optB86b-vdW predicts that zinc-blende cuprous chloride (space group F-43m, no. 216) (remark: without LO-TO splitting) has a highest Γ-point phonon frequency of 151 1/cm. Measurements on it find a highest zone-centre phonon of 166 cm⁻¹ (4.2 K, inelastic neutron scattering).
LDA gives B1 rubidium fluoride (remark: without LO-TO splitting) a highest Γ-point phonon frequency of 172 1/cm. In experiments on it, the highest zone-centre phonon is 156 cm⁻¹ (far-infrared reflection).
SCAN gives 2H-tin(IV) sulfide (space group P-3m1, no. 164) (remark: without LO-TO splitting) a highest Γ-point phonon frequency of 343 1/cm. In experiments on SnS2 (P-3m1), the highest zone-centre phonon is 339 cm⁻¹ (single crystal, room-temperature far-infrared reflectivity).
r²SCAN-L predicts that chalcopyrite copper gallium disulfide (remark: without LO-TO splitting) has a highest Γ-point phonon frequency of 350 1/cm. Measurements on it find a highest zone-centre phonon of 372 cm⁻¹ (chalcopyrite, Raman spectroscopy).
r²SCANh predicts that B2 caesium chloride (remark: without LO-TO splitting) has a highest Γ-point phonon frequency of 95 1/cm. When CsCl (Pm-3m) is measured, the highest zone-centre phonon is 101 cm⁻¹ (film, far-infrared transmission).
vdW-DF3-opt2 gives rock-salt EuTe (space group Fm-3m) (remark: without LO-TO splitting) a highest Γ-point phonon frequency of 120 1/cm. In the lab, EuTe (Fm-3m) shows a highest zone-centre phonon of 110 cm⁻¹ (at 5 K, by far-infrared transmission, on a film).
PBE gives rock-salt europium monosulfide (remark: without LO-TO splitting) a highest Γ-point phonon frequency of 196 1/cm. In the lab, EuS (Fm-3m) shows a zone-centre TO phonon of 178 cm⁻¹ (300 K).
revPBE+D3 predicts that gallium(III) antimonide (GaSb) (remark: without LO-TO splitting) has a highest Γ-point phonon frequency of 227 1/cm. In experiments on it, the highest zone-centre phonon is 225.6 cm⁻¹ (zinc blende, Raman scattering).
HSEsol gives rock-salt barium monoselenide (space group Fm-3m, no. 225) (remark: without LO-TO splitting) a highest Γ-point phonon frequency of 110 1/cm. In the lab, it shows a highest zone-centre phonon of 100 cm⁻¹ (infrared reflection TO mode).
LAK predicts that monoclinic CuBa2TeO6 (space group C2/m, no. 12) (remark: without LO-TO splitting) has a highest Γ-point phonon frequency of 712 1/cm.
PBEsol, harmonic, on the crystal relaxed again in that gives pyrophanite (manganese(II) titanate) (space group R-3, no. 148) (remark: without LO-TO splitting) a highest Γ-point phonon frequency of 630 1/cm. When it is measured, the highest zone-centre phonon is 684 cm⁻¹ (ilmenite, ceramic, 300 K, Raman spectroscopy).
r2SCAN gives zinc-blende aluminium phosphide (remark: without LO-TO splitting) a highest Γ-point phonon frequency of 439 1/cm. When AlP (F-43m) is measured, the zone-centre TO phonon is 440.5 cm⁻¹ (zincblende, 300 K).
PBE0 gives orthorhombic antimony selenide iodide (SbSeI) (space group Pnma, no. 62) (remark: without LO-TO splitting) a highest Γ-point phonon frequency of 232 1/cm. Experimentally, SbSeI (Pnma) has a highest zone-centre phonon of 207 cm⁻¹ (film, Raman).
PBE0 predicts that monoclinic potassium lead chloride (KPb2Cl5) (space group P2_1/c, no. 14) (remark: it relaxed far from the starting structure; without LO-TO splitting) has a highest Γ-point phonon frequency of 214 1/cm.
optB86b-vdW predicts that indium(III) phosphide (InP) (remark: without LO-TO splitting) has a highest Γ-point phonon frequency of 291 1/cm. Experimentally, it has a highest zone-centre phonon of 306.9 cm⁻¹ (zinc blende (B3), confocal micro-Raman).
optB88-vdW predicts that orthorhombic sulfate of potash (K2SO4) (space group Pnma, no. 62) (remark: without LO-TO splitting) has a highest Γ-point phonon frequency of 1106 1/cm. In the lab, it shows a highest zone-centre phonon of 1146 cm⁻¹ (powder, Raman).
r²SCAN+D3 gives fluorite-type strontium dichloride (space group Fm-3m, no. 225) (remark: without LO-TO splitting) a highest Γ-point phonon frequency of 189 1/cm.
vdW-DF2 gives TmPO4 (space group I41/amd) (remark: without LO-TO splitting) a highest Γ-point phonon frequency of 972 1/cm. Measurements on TmPO4 (I41/amd) find a highest zone-centre phonon of 1061 cm⁻¹ (295 K, micro-Raman).
r²SCAN+rVV10 predicts that rutile zinc difluoride (remark: without LO-TO splitting) has a highest Γ-point phonon frequency of 530 1/cm. As measured, ZnF2 (P42/mnm) has a highest zone-centre phonon of 522 cm⁻¹ (rutile, single crystal, B2g, Raman).
r²SCANh predicts that wurtzite beryllia (space group P6_3mc, no. 186) (remark: without LO-TO splitting) has a highest Γ-point phonon frequency of 906 1/cm. In experiments on it, the highest zone-centre phonon is 1097 cm⁻¹ (bromellite, Raman).
HSE06 predicts that Nb2AlC MAX phase (space group P63/mmc) (remark: without LO-TO splitting) has a highest Γ-point phonon frequency of 665 1/cm.
PET-OMAD, harmonic, on a structure that the potential relaxed and DFT didn't predicts that rock-salt tin monotelluride (remark: without LO-TO splitting) has a highest Γ-point phonon frequency of 32 1/cm. Measurements on it find a zone-centre TO phonon of 3.2 meV (rock salt, 4 K).
PBEsol, harmonic, on the crystal relaxed again in that predicts that zinc-blende boron monophosphide (space group F-43m, no. 216) (remark: without LO-TO splitting) has a highest Γ-point phonon frequency of 811 1/cm. When it is measured, the highest zone-centre phonon is 794 cm⁻¹ (zinc blende, 300 K, Raman scattering).
r²SCANh predicts that orthorhombic Sb2Se3 (space group Pnma) (remark: without LO-TO splitting) has a highest Γ-point phonon frequency of 242 1/cm. In the lab, Sb2Se3 (Pnma) shows a highest zone-centre phonon of 213 cm⁻¹ (at 300 K, by Raman spectroscopy, on a single crystal).